Computed values

InBi (space group P4/nmm, No. 129), +0.8% biaxial strain in the (110) plane; r²SCAN (remark: doubtful: the k-mesh, or the interpolation on it, may be too coarse); DOS within ~0.2 eV of E$_{F}$ 0.235 states/eV per atom; average Fermi velocity 5.971 10⁵ m/s
Zn₂PbSrO₂S₂ (space group #156), uniaxial strain ε = -1.2% along [112̄0]; HSE06; energy at which optical absorption first reaches 10 per micrometre 4.018 eV; optical reflectivity at a wavelength of 589 nm 17.08 %; refractive index at 589 nm 2.409; k at 589 nm 0.000; refractive index at 193 nm 2.371; k at 193 nm 1.484
TiNBr (space group R$\bar{3}$m, No. 166); MACE-MPA-0+D3(BJ) (machine-learned potential); shear modulus (VRH average) 15.76 GPa; Young's modulus E in the Hill approximation 42.83 GPa; C11 127.5 GPa; C12 60.86 GPa; C13 17.88 GPa; C33 59.84 GPa
AlVO4 (space group Cmcm); GGA-PBEsol; formation energy per atom -2.69 eV per atom
RuCu$_{11}$ (space group C2/m, No. 12); HSE06; calculated band gap E$_{g}$ 0.00 eV
Hf$_{3}$Ge$_{2}$ (space group P4/mbm, No. 127), -3.6% biaxial strain in the (001) plane; optB88-vdW; DOS within ~0.2 eV of E$_{F}$ 0.726 states/eV per atom; strain energy 38.81 meV per atom; mean in-plane stress σ$_{∥}$ (positive = tensile) -9.915 GPa
ReMo$_{3}$S$_{2}$Se$_{4}$Te$_{2}$ (space group P3m1, No. 156); rev-vdW-DF2; mass density 7.452 g/cm3; mean nearest-neighbour distance 2.559 angstrom; lattice parameter a 3.290 angstrom; cell parameter along the c axis 26.36 angstrom; ⟨d$_{NN}$⟩ (Re site, 6-fold coordination) 2.722 angstrom
SbAl$_{7}$P$_{2}$As$_{6}$ (space group Pm, No. 6); HSE06; calculated band gap E$_{g}$ 0.42 eV
Ni$_{2}$CuGa (space group P4/mmm, No. 123); r²SCAN; cell volume per atom 11.3 A^3/atom
VMo3S7Se (space group P3m1), on the lattice of NbMo3S7Se; r²SCAN+D3(BJ); net magnetization 0.08 Bohr magnetons per atom
CH8N4O4Te (space group P-1), +1% biaxial strain in the (100) plane; r²SCAN+D3(BJ); first-shell N bond distance (max.) 1.069 angstrom; ε$_{zz}$ (z normal to the (100) plane) -0.604 %
Hf$_{4}$NiSb (space group P4/mcc, No. 124); GGA-PBEsol; formation energy per atom -0.37 eV per atom
Mg$_{8}$SeTe$_{7}$ (space group Pmm2, No. 25); HSE06; first-shell Se bond distance (max.) 2.653 angstrom
ScAuIn5 (space group P4/mmm); r²SCAN; lattice parameter a 4.752 angstrom; cell parameter along the c axis 7.259 angstrom; mass density 8.267 g/cm3; mean nearest-neighbour distance 2.934 angstrom; minimum first-shell coordination distance d$_{min}$ of Au 2.851 angstrom; first-shell Au bond distance (max.) 2.851 angstrom
SrCF (space group C2/m); GGA-PBEsol; Debye temperature derived from elastic moduli 261.8 K
C5H5Br2N (space group Pca21), at 1.5 GPa; r²SCAN+rVV10; cell volume per atom 11.9 A^3/atom [expt.: C5H5Br2N (Pca21) at ambient pressure: volume 13.58 Å³/atom (297 K, diffraction)]